First-principles data

Zr<sub>2</sub>IrAu in #26, fixed Zr<sub>2</sub>NiAu cell by r2SCAN -> ⟨d<sub>NN</sub>⟩ 2.701 angstrom, ⟨d⟩ from the Ir site to its 11 NNs 2.898 angstrom
NaC (sodium carbide) in #71 by r2SCAN -> computed band gap E<sub>g</sub> 3.77 eV
MoSi<sub>2</sub> (molybdenum disilicide) in #62 by HSE06 -> DOS near E<sub>F</sub> (about ±0.4 eV) 0.065 states/eV per atom
NbPtS3Se in P3m1 by rVV10 -> average volume per atom 20.6 A^3/atom
Pt<sub>5</sub>CuAl<sub>4</sub> in #123 by PBEsol -> average volume per atom 14.1 A^3/atom
MnIrCoAl in #129, uniaxially strained by +1.6% along [001] by PET-OMat-S (machine-learned potential) -> E(ε) − E(0) 1.379 meV/atom, applied uniaxial stress (σ > 0 for tension) 2.032 GPa
NbVRu3Pb2 in R3m by PET-OMAD-S (machine-learned potential) -> lowest zone-centre optic mode frequency (negative when imaginary) 81.67 1/cm
Mg<sub>4</sub>Sb<sub>2</sub>N in #139 by PBEsol (remark: without LO-TO splitting) -> top zone-centre optical mode 487 1/cm
WGeO<sub>4</sub> in #123, at p = 3 GPa by LDA -> DOS near E<sub>F</sub> (about ±0.2 eV) 0.524 states/eV per atom
SiF4 in I-43m by HSE06+D3 -> bulk modulus B<sub>0</sub> 8 GPa
CuWO<sub>3</sub>F<sub>2</sub> in #11, at p = 4 GPa by PBEsol -> average volume per atom 12.1 A^3/atom
cubic perovskite cesium magnesium fluoride by MACE-MPA-0 (machine-learned potential) -> average volume per atom 15.3 A^3/atom
HgMg2S2Te in P3m1, -0.5% uniaxial strain along [0001] by revTPSS -> E(ε) − E(0) 0.115 meV/atom, applied uniaxial stress (σ > 0 for tension) -0.268 GPa
SiO<sub>2</sub> (silicon dioxide) in #14 by r2SCAN (remark: without LO-TO splitting) -> top zone-centre optical mode 1249 1/cm [measured: SiO2 (P42/mnm): highest zone-centre phonon 966.2 cm⁻¹ (Raman)]
ordered Cs<sub>0.5</sub>Rb<sub>0.5</sub>Br<sub>0.5</sub>I<sub>0.5</sub> in #123, uniaxially strained by -1% along [100] by PBEsol -> computed minimum vertical band gap 3.828 eV
ordered Hf<sub>0.5</sub>Ti<sub>0.5</sub>Se<sub>2</sub> in #5 by rVV10 -> configurational energy (C2/m ordering taken as zero) -0.663 meV/atom
face-centered cubic gold, uniaxially strained by -1.2% along [110] by MS1 (remark: doubtful: the k-mesh, or the interpolation on it, may be too coarse) -> E(ε) − E(0) 0.361 meV/atom, applied uniaxial stress (σ > 0 for tension) -0.951 GPa
In<sub>2</sub>F<sub>3</sub> in #12 by HSE06 -> computed band gap E<sub>g</sub> 2.03 eV
gahnite (zinc aluminate), uniaxially strained by +1% along [110] by PET-OMat-S (machine-learned potential) -> E(ε) − E(0) 0.826 meV/atom, applied uniaxial stress (σ > 0 for tension) 2.724 GPa
Zr<sub>6</sub>FeBi<sub>2</sub> in #189 by PBEsol -> E<sub>f</sub> -0.38 eV per atom
ordered Tl<sub>2</sub>CSe<sub>0.5</sub>S<sub>2.5</sub> in #5 by r2SCAN (remark: doubtful) -> hole conductivity effective mass (directional harmonic mean) 1.343 m₀
TiGa2F8 in C2/m by PET-MAD-S 1.6 (machine-learned potential) -> average volume per atom 13.3 A^3/atom
TiNiCu<sub>2</sub> in #129 by PBEsol -> DOS near E<sub>F</sub> (about ±0.2 eV) 0.506 states/eV per atom
NiCo<sub>4</sub>Ge<sub>2</sub> in #166 by PBEsol -> average volume per atom 11.7 A^3/atom
ordered ZrIn<sub>0.5</sub>Al<sub>0.375</sub>Ga<sub>0.125</sub> in #139 by LAK -> DOS near E<sub>F</sub> (about ±0.4 eV) 0.554 states/eV per atom
Cd<sub>3</sub>SbCl<sub>3</sub> in #6 by MS-PBEl -> computed minimum vertical band gap 0.849 eV
Ca2Ni3CuSiGe in P3m1 by MACE-MPA-0 (machine-learned potential) -> average volume per atom 17.8 A^3/atom
NbMoSi2C4 in P3m1 by MS-PBEl -> DOS near E<sub>F</sub> (about ±0.4 eV) 0.398 states/eV per atom
C6H12AgN2O8 in P-1 by rVV10 -> DOS near E<sub>F</sub> (about ±0.4 eV) 0.097 states/eV per atom
BrI in #63, input geometry: Cmc2_1, No. 36 by DD-RSH-CAM -> computed minimum vertical band gap 2.213 eV
Pb<sub>7</sub>SiC<sub>4</sub> in #156 by TPSS -> DOS near E<sub>F</sub> (about ±0.4 eV) 0.317 states/eV per atom
K<sub>2</sub>CdPb in #63 by r2SCAN (remark: without LO-TO splitting) -> top zone-centre optical mode 164 1/cm